As measured, undoped CdO (Fm-3m) has an optical gap of 2.1 eV (mostly optical gaps, may exceed electronic gap).
Q: What does DFT-r2SCAN give for a neutral missing cadmium atom in CdO [#87] (periodic cell with 24 atoms)?
A: The calculated largest energy gap near the Fermi level is 0.336 eV and the calculated HOMO-LUMO gap is 0.080 eV.

Q: What does DFT-HSE06 give for ScGeTaO6 [#102]?
A: The calculated largest energy gap near the Fermi level is 4.052 eV and the calculated HOMO-LUMO gap is 4.052 eV.

Task: estimate the DFT-HSE06 result for Cu2ZnGeTe4 [#121] (remark: doubtful).
Answer: calculated largest energy gap near the Fermi level 0.532 eV

Task: estimate the DFT-HSE06 result for ordered Sc0.625In0.375N [#42].
Answer: calculated largest energy gap near the Fermi level 2.531 eV and calculated HOMO-LUMO gap 2.531 eV

Q: What does DFT-r2SCAN give for neutral interstitial oxygen in ordered Ga0.2Al0.8As0.6Sb0.4 [#119] (periodic cell with 30 atoms)?
A: The calculated largest energy gap near the Fermi level is 0.985 eV and the calculated HOMO-LUMO gap is 0.985 eV.

Task: estimate the WC result for a neutral nickel-on-scandium antisite in ScNiF5 [#15] (periodic cell with 28 atoms) (remark: not the ground state).
Answer: calculated largest energy gap near the Fermi level 0.556 eV and calculated HOMO-LUMO gap 0.000 eV

Q: What does DFT-PBEsol give for ordered CsCaP0.5As0.5 [#99]?
A: The calculated largest energy gap near the Fermi level is 1.578 eV and the calculated HOMO-LUMO gap is 1.578 eV.

Q: What does DFT (LDA) give for Ga2Al3Sb5 [I-4m2]?
A: The calculated largest energy gap near the Fermi level is 0.667 eV and the calculated HOMO-LUMO gap is 0.667 eV.

Q: What does DFT-HSE06 give for Sn substituting for Si (site 13 of 13) in Ge2Si13C [Cm] (1 in 39)?
A: The calculated largest energy gap near the Fermi level is 0.393 eV and the calculated HOMO-LUMO gap is 0.393 eV.

Task: estimate the HISS result for B6P2AsSb3 [P3m1].
Answer: calculated largest energy gap near the Fermi level 1.232 eV and calculated HOMO-LUMO gap 1.232 eV

Q: What does DFT-HSE06 give for a neutral Sn interstitial in SnGeSe3 [P21/c] (40-atom cell)?
A: The calculated largest energy gap near the Fermi level is 0.846 eV and the calculated HOMO-LUMO gap is 0.846 eV.

Q: What does B3PW91 give for inverse spinel NiMn2O4 [#74]?
A: The calculated largest energy gap near the Fermi level is 1.633 eV, the calculated HOMO-LUMO gap is 1.633 eV and the largest local spin magnetic moment μ_spin is 4.396 μ_B.

Experimentally, undoped ZnSiAs2 (I-42d) has a band gap of 1.7 eV.
Q: What does BEEF-vdW give for gallium at the silicon position in chalcopyrite ZnSiAs2 [#122] (12.5% Ga doping)?
A: The calculated largest energy gap near the Fermi level is 1.153 eV and the calculated HOMO-LUMO gap is 0.000 eV.

Q: What does DFT-r2SCAN give for Ga3Al4As7 [I-4m2]?
A: The calculated largest energy gap near the Fermi level is 1.677 eV and the calculated HOMO-LUMO gap is 1.677 eV.

Task: estimate the DFT-HSE06 result for Ge substituting for P in Ag2HPS4 [P1] (1 in 4).
Answer: calculated largest energy gap near the Fermi level 2.784 eV and calculated HOMO-LUMO gap 0.000 eV

Task: estimate the SCAN result for ordered ZnSn0.5Si0.5As2 [#82].
Answer: calculated largest energy gap near the Fermi level 0.801 eV and calculated HOMO-LUMO gap 0.801 eV